DFT results

optB88-vdW run on Hf3S2SeTe3 in R3, sheet, 1 layer (remark: doubtful) finished: ionization energy = 4.86 eV
HSE06+D3 run on ordered YOBr0.5I0.5 in P4mm, two-dimensional (2D) nanosheet, 2-layer slab (remark: doubtful) finished: ionization energy = 6.80 eV
HSE06+D3 run on VTe2H in R3m, two-dimensional (2D) nanosheet, 3-layer slab finished: ionization energy = 5.19 eV
r2SCAN meta-GGA run on ordered In0.6Al0.4P(100) surface in C2, film 18.1 angstroms in thickness finished: ionization energy = 4.84 eV
rVV10 run on RbNaMgO2, (001) film, about 9 Å thick (on the ordered crystal's own axes) finished: ionization energy = 3.67 eV
DFT-LDA run on CsUAuSe3 in Cmcm, (110) surface, 4.0 Å film finished: ionization energy = 3.71 eV
vdW-DF2 run on LaAgOSe(100) surface in P4/nmm, film 6.1 angstroms in thickness finished: ionization energy = 4.11 eV
WC run on LiBa2CuP2(11-20) surface in P-6m2, film 4.3 angstroms in thickness finished: ionization energy = 1.77 eV
DFT-LDA run on BaIrGaO6(11-20) surface in P312, film 10.4 angstroms in thickness finished: ionization energy = 5.74 eV
r2SCAN meta-GGA run on GaAlTe3(010) surface in Cc, film 6.3 angstroms in thickness finished: ionization energy = 5.30 eV
DFT (PBEsol) run on ordered InSe0.75S0.25, Ga(In) center (site 1 of 4) in a sheet, doped with 25% gallium finished: ionization energy = 6.03 eV
HSE06 hybrid DFT run on Ga6P2As3Sb in Cm, (010) surface, 12.0 Å film finished: ionization energy = 5.35 eV
DFT (PBEsol) run on RbHgBr3(001) surface in C2/m, film 10.2 angstroms in thickness finished: ionization energy = 6.34 eV
TASK run on Y2Se3(10-11) surface in R-3c, film 8.8 angstroms in thickness finished: ionization energy = 6.84 eV
HISS+SOC run on Cs2ThI6 in P-3m1, (10-10) surface, 7.2 Å film finished: ionization energy = 6.41 eV
r²SCAN+D4 run on Cs2Rb2OAt2(100) surface in I4/mmm, film 5.7 angstroms in thickness finished: ionization energy = 3.06 eV
r²SCAN+rVV10 run on RbCdIrCl6 in P312, (11-20) surface, 13.0 Å film finished: ionization energy = 6.49 eV
LAK run on Pb3S2Se(100) surface in Immm, film 10.5 angstroms in thickness finished: ionization energy = 4.50 eV
AM05 run on ordered PbS0.8Se0.2(100) surface in I4/m, film 9.4 angstroms in thickness finished: ionization energy = 4.50 eV
r2SCAN meta-GGA run on Ti2TeSe6, vanadium at the tellurium position in a sheet, 1/5 substitution finished: ionization energy = 5.73 eV
LDA+SOC run on 3R-WS2 in R3m, sheet, 4 layers (remark: doubtful) finished: ionization energy = 5.43 eV; vs experiment: WS2 (R3m): ionisation energy 5.74 eV (film, 1 layer)
HSE06 hybrid DFT run on Cs2ZrCl4Br2(001) surface in C2/m, film 12.2 angstroms in thickness finished: ionization energy = 7.30 eV
r²SCAN+D4 run on KBiSeTe(11-20) surface in R3m, film 8.7 angstroms in thickness finished: ionization energy = 4.65 eV
r2SCAN meta-GGA run on ordered Ga1.5Al0.5NAs(010) surface in Cm, film 8.9 angstroms in thickness finished: ionization energy = 4.84 eV
HISS run on Ag2CdGeSe3Te(010) surface in Cm, film 8.4 angstroms in thickness finished: ionization energy = 6.47 eV
HISS run on ScAgSe2(010) surface in P212121, film 9.8 angstroms in thickness finished: ionization energy = 6.60 eV
HSE03 run on Y2ScAlO6(11-20) surface in R-3, film 10.9 angstroms in thickness finished: ionization energy = 6.78 eV
vdW-DF2 run on SrSbO2Cl(100) surface in Cmcm, film 5.6 angstroms in thickness finished: ionization energy = 6.55 eV
HISS run on NiPtO3(11-20) surface in R-3, film 10.3 angstroms in thickness (remark: not the ground state; doubtful) finished: ionization energy = 7.27 eV
r2SCAN meta-GGA run on ordered HfPtS1.5Se2.5, two-dimensional (2D) nanosheet (remark: doubtful) finished: ionization energy = 5.81 eV
r2SCAN meta-GGA run on LiCaSn(11-20) surface in P-6m2, film 9.7 angstroms in thickness finished: ionization energy = 3.49 eV
HSE06 hybrid DFT run on Sr2SiO4(010) surface in Fddd, film 12.7 angstroms in thickness finished: ionization energy = 5.83 eV